First-principles data

Measurements on Nb4GaS8 (F-43m) find a volume of 19.14 Å³/atom (293 K, diffraction).
Q: What does GGA-PBE give for lacunar spinel Nb4GaS8?
A: The V/N is 19.6 Å³ per atom.

Task: estimate the r²SCAN result for Cu4Co (space group #166).
Answer: V/N 11.4 Å³ per atom

As measured, Na3P (P63/mmc) has a volume of 23.32 Å³/atom (165 K, diffraction).
Task: estimate the r2SCAN+rVV10 result for Na3As-type sodium phosphide.
Answer: V/N 22.7 Å³ per atom

Q: What does r²SCAN give for Ru5Re2B13 (space group #156)?
A: The V/N is 9.0 Å³ per atom.

Task: estimate the r²SCAN result for Pd(BF4)F3 (space group P2/c).
Answer: formation energy per atom -1.99 eV per atom

Q: What does HSE06 give for Be2CaN2 (space group #140)?
A: The net magnetic moment μ is 0.00 μ_B/atom.

Q: What does r²SCAN give for β-Co2As2O7 (space group C2/m)?
A: The maximum atomic magnetic moment μ_max is 2.58 μB, the saturation magnetisation μ_0M_s is 0.00 T and the energy advantage of parallel spin alignment over the best alternative arrangement is -17 meV per magnetic atom.

Task: estimate the r2SCAN+U result for VNbF6 (space group #139).
Answer: formation energy per atom -3.17 eV per atom

Experiment gives CuGeO3 (Pmma) a bulk modulus of 40 GPa (energy-dispersive synchrotron X-ray diffraction).
Q: What does r2SCAN+rVV10 give for orthorhombic CuGeO3 (space group Pmma)?
A: The bulk elastic modulus is 64 GPa.

Q: What does r2SCAN+U give for FeOCl2 (space group P1)?
A: The V/N is 22.3 Å³ per atom.

Task: estimate the r2SCAN+D4 result for C2H11P2O2N (space group #8).
Answer: net magnetic moment μ 0.00 μ_B/atom

Task: estimate the r²SCAN result for EuMgC2O6 (space group #26).
Answer: D_calc 4.43 g/cc, signed distance to the hull of all other phases (positive above) 86 meV per atom and cohesive energy 5.83 eV per atom

Task: estimate the r²SCAN result for Co3PaB2 (space group #191).
Answer: D_calc 11.02 g/cc, cohesive energy 5.92 eV per atom and Fermi-level density of states 0.402 per eV per atom

Q: What does r2SCAN+U give for MoIBr2 (space group Cmcm)?
A: The formation energy per atom is -0.74 eV per atom.

Task: estimate the r²SCAN result for Fe2RbO4 (space group #182).
Answer: calculated min. direct gap 0.45 eV

Q: What does r²SCAN give for Pt2FeMnSb2 (space group #115)?
A: The formation energy per atom is -0.41 eV per atom.